compound, symmetry, case, measured, theory, remark, result
Cd4SeS3, P-43m, -, -, DFT-r2SCAN, -, atomic volume 26.3 Å³ per atom
paraguanajuatite (bismuth(III) selenide), -, -, volume = 28.38 Å³/atom (diffraction), DFT (LDA), -, atomic volume 27.2 Å³ per atom
BiSbS3, P2_1/m, "freestanding sheet, thickness of 3 layers", -, PBE+D3(BJ), -, mean NN distance 2.666 Å; separation of the outermost nuclei along the surface normal 24.89 Å; average interlayer distance d 9.165 Å
CuPt-ordered InGaP2, R3m, "(11-20) surface, 4.0 Å film", -, PBEsol+D3(BJ), -, E_vac − E_CBM 3.74 eV
GaInN2, P3m1, "Si substituting for In, 1 in 9", -, DFT (LDA), -, "lattice constant a 3.294 Å; unit-cell edge length c 5.402 Å; ⟨d_NN⟩ (dopant site, 4-fold coordination) 1.773 Å; change in cell volume per atom -2.359 %"
Ga6Se3TeS2, -, freestanding sheet, -, DFT-PBE, -, theoretical E_g 2.27 eV
TiGeSi (001), C2/c, d_slab = 6.5 Å, -, DFT-PBE, -, work function φ 3.94 eV
Mn2Fe2Ni3Pt9, I4/mmm, -, -, PET-OMat-S (machine-learned potential), -, enthalpy of formation -0.28 eV per atom
wurtzite indium(III) antimonide, -, -, -, DFT-PBE, -, theoretical energy separation between the highest filled and lowest empty states 0.000 eV
Pt3Se4Te2 (100), C2/m, d_slab = 6.7 Å, -, DFT-PBE, doubtful, DOS near E_F (about ±0.2 eV) 0.356 states/eV per atom
MgCdCl4, -, sheet, -, HSE03, -, E_vac − E_CBM 3.09 eV
YInN2 (100), P4/nmm, d_slab = 6.9 Å, -, HSE06@PBE, -, E_vac − E_CBM 3.46 eV
YVAl6 (100), I4mm, d_slab = 4.0 Å, -, DFT-PBEsol, -, surface formation energy 1.57 J/m^2
CoPtGeSi, P21, "(100) surface, 9.6 Å film", -, DFT-PBE, -, mean NN distance 2.386 Å; distance between the top and bottom atomic planes of the slab 8.001 Å; smallest interatomic separation 2.325 Å
SnSi5, P3m1, -, -, DFT-PBEsol, -, enthalpy of formation 0.10 eV per atom
zinc-blende ZnSe (110), -, d_slab = 12.0 Å, ionisation energy = 6.82 eV ((110) face), DFT-PBEsol, -, E_vac − E_VBM 5.65 eV
CoNiB2, C2/m, -, -, DFT-PBEsol, -, smallest interatomic separation 1.794 Å
Zr2AlN3 (001), I4/mmm, d_slab = 20.0 Å, -, DFT-PBEsol, -, work function φ 2.41 eV
ordered Cd0.5Hg0.5Se (11-20), P3m1, d_slab = 6.6 Å, -, DFT-PBE, -, theoretical E_g 1.31 eV
AgBiS2, R-3m, "(11-20) surface, 8.0 Å film", -, DFT-PBEsol, -, E_vac − E_CBM 3.97 eV
VSnSe4, P2/m, "freestanding sheet, 1L", -, PBE+D3(BJ), -, enthalpy of formation -0.33 eV per atom
Ge3Hf3N8, P-6, "Al_Ge, 1 out of 6", -, DFT-PBE, doubtful, M_tot per cell 0.975 μB
ordered InP0.5Sb0.5, P3m1, -, -, DFT-r2SCAN, -, lattice constant a 4.392 Å; unit-cell edge length c 7.259 Å
TaMoS4, Pmmn, -, -, r2SCAN+rVV10, -, atomic volume 18.8 Å³ per atom
ordered Si0.125Ge0.875, Pmm2, "neutral V_Ge (site 2 of 5), 32-atom supercell, Si-rich conditions", -, DFT-PBE, doubtful, E_form 2.63 eV
TaNbTiSi6, P2, "Ge_Si (next to 1 Nb, 5 Si, 1 Ta and 3 Ti), 1 out of 24", -, DFT-PBE, -, DOS near E_F (about ±0.4 eV) 0.288 states/eV per atom
BN, F-43m, "(110) surface, 5.1 Å film", "BN (hexagonal layered, P63/mmc): smallest direct gap = 6.36 eV (film, 300 K, photocurrent excitation spectroscopy)", DFT-PBEsol, -, theoretical smallest valence-to-conduction band gap at the same k-point 3.225 eV
Sc2Ge2Te5, P-3m1, "neutral Ge_i, pure-element reservoirs, 36-atom supercell", -, MACE-MPA-0 (machine-learned potential), doubtful: it includes the strain energy of another functional's geometry, E_form 0.23 eV
ordered In0.5Ga0.5Te, P-6m2, -, -, rSCAN, doubtful: it includes the strain energy of another functional's geometry, enthalpy of formation -0.44 eV per atom
MnZnOS (11-20), P3m1, d_slab = 5.5 Å, -, DFT-PBE, -, mean NN distance 2.036 Å; distance between the top and bottom atomic planes of the slab 4.223 Å; smallest interatomic separation 1.899 Å
ordered Mg0.5Hg0.5S (11-20), R3m, d_slab = 8.3 Å, -, DFT-PBE, -, mean NN distance 2.442 Å; distance between the top and bottom atomic planes of the slab 6.821 Å; smallest interatomic separation 2.397 Å
MoSi2C3, Imm2, -, -, DFT-PBE, -, lattice constant a 3.047 Å; lattice parameter b 9.645 Å; unit-cell edge length c 4.627 Å; crystallographic density D_x 4.595 g/cm³; mean NN distance 1.913 Å; smallest interatomic separation 1.884 Å